As measured, CdS (P63mc) has a C33 of 93.6 GPa, a C44 of 14.6 GPa (wurtzite), a Poisson's ratio of 0.364 (isotropic average of measured elastic constants), a longitudinal speed of sound of 4.5 km/s (single crystal, 300 K, piezoelectrically active mode), a transverse speed of sound of 1800 m/s (hexagonal, point group 6mm, single crystal, shear mode) and a Debye temperature of 215 K (hexagonal). According to DFT (PBEsol), wurtzite CdS (space group P63mc) has an elastic constant C33 of 94.70 GPa, an elastic constant C44 of 15.09 GPa, a Poisson's ratio (Hill average) of 0.370, a longitudinal speed of sound in a polycrystal of 4.179 km/s, a transverse speed of sound in a polycrystal of 1.898 km/s and an elastic Debye temperature of 218.2 K.
Measurements on unstrained ZnS (cubic, F-43m) find a band gap of 3.68 eV (298 K). According to HSE06@PBE, sphalerite (zinc sulfide) (-2.4% axial strain along [110] at fixed cross-section) has a calculated band gap of 3.16 eV.
When Sb2WO6 (P-1) is measured, the volume is 14.04 Å³/atom (295 K, diffraction). At the PET-OMAD-S (machine-learned potential) level, Sb2WO6 (space group Aea2, orthorhombic) shows a volume of 13.5 Å³/atom.
At the PET-OMat-S (machine-learned potential) level, TaCu (space group P4/mmm) shows an energy of formation of 0.12 eV/atom.
At the DFT (PBE) level, Sr2MnTeO6 (space group I4/m) shows a calculated band gap of 0.00 eV.
According to DFT (r2SCAN), TlPbBr3 (space group Pm-3m) (on the lattice of KPbBr3) has an elastic constant C44 of 2.78 GPa and a Poisson's ratio (Hill average) of 0.342.
At the LAK level, ordered PtGe0.5Si0.5 (space group Pm, monoclinic) (at 6 GPa) shows a density of states within about 0.4 eV of the Fermi level of 0.222 states/eV per atom.
According to PBE0@PBE, HfSn3C4 (space group P-43m, cubic) has a calculated band gap of 3.31 eV.
At the DFT (PBEsol) level, ordered InGa0.5Al0.5O3 (space group Cm, monoclinic) (shear strain of +3.38% between the [100] and [010] directions) shows a mean distance to the nearest neighbour of 1.873 Å, a shortest distance from O to its first shell of neighbours of 1.766 Å and a longest distance from O to its first shell of neighbours of 1.870 Å.
According to DFT (PBE), ordered W0.5Mo0.5N (space group P63/mmc, hexagonal) ((0001) in-plane biaxial strain of +0.75%) has a density of states within about 0.2 eV of the Fermi level of 0.369 states/eV per atom, an energy relative to the unstrained cell of 2.614 meV/atom and a mean in-plane stress, positive in tension of 5.177 GPa.
According to DFT (PBE), Na2Zn (space group I4/mcm, tetragonal) (remark: without LO-TO splitting) has a top optical phonon of 149 cm-1.
According to DFT (PBE), Sn3SeTe2 (space group P-3m1, trigonal) (at 4 GPa) has a volume of 28.8 Å³/atom.
At the PBEsol+D3 level, As4P3Cl3 (space group Pc) (remark: doubtful: it includes the strain energy of another functional's geometry) shows an energy of formation of -0.12 eV/atom.
At the DFT (PBEsol) level, a two-dimensional crystal of VCl3 (vanadium(III) chloride) (biaxial in-plane strain ε = +4.5%) shows a work function of 5.72 eV.
According to AM05, Ni2AgCuAl2 (space group Amm2) (+3.6% biaxial strain in the (001) plane) has a density of states within about 0.2 eV of the Fermi level of 0.408 states/eV per atom, an energy relative to the unstrained cell of 32.17 meV/atom and a mean in-plane stress, positive in tension of 8.491 GPa.
According to DFT (PBE), Ti3Ni5P4 (space group Pm, monoclinic) has a net moment of 0.00 μB/atom.
At the DFT (PBE) level, ScGaO3 (space group C2/m, monoclinic) shows a lattice constant a of 12.98 Å, a lattice constant b of 3.198 Å, a lattice constant c of 6.013 Å, a density of 4.433 g/cm³, a mean distance to the nearest neighbour of 1.909 Å and a β of the conventional cell of 102.4 °.
At the DFT (PBE) level, AlNbO4 (aluminum niobate) (space group Cmmm, orthorhombic) (+3% axial strain along [001] at fixed cross-section) shows a lowest optical phonon at the zone centre (negative if imaginary) of -153.6 cm⁻¹.
According to PET-OMAD-S (machine-learned potential), GeSi2O6 (space group C2, monoclinic) (uniaxial strain ε = -1% along [001]) has an energy relative to the unstrained cell of 0.338 meV/atom and a uniaxial stress, positive in tension of -0.855 GPa.
At the DFT (PBE) level, YIn2N3 (space group Immm) (+0.8% biaxial strain in the (001) plane) shows a calculated band gap of 0.29 eV.
According to DFT (PBEsol), HgZnSTe (space group R3m) has a volume of 26.5 Å³/atom.
At the DFT (PBE) level, NbFeGe (space group Ima2, orthorhombic) shows a net moment of 0.00 μB/atom.
According to r²SCAN+D3(BJ), Ga2AlP3 (space group I-4m2, tetragonal) has a hole mass (harmonic mean over directions) of 0.274 m_e, a shear modulus (Hill average) of 54.71 GPa, a Young's modulus (Hill average) of 137.3 GPa, an elastic constant C11 of 176.8 GPa and an elastic constant C12 of 35.46 GPa.
According to DFT (PBE), Hf3Ge3N8 (space group Imm2, orthorhombic) has a lattice constant a of 6.002 Å, a lattice constant b of 6.273 Å, a lattice constant c of 9.093 Å, a density of 8.395 g/cm³ and a mean distance to the nearest neighbour of 1.983 Å.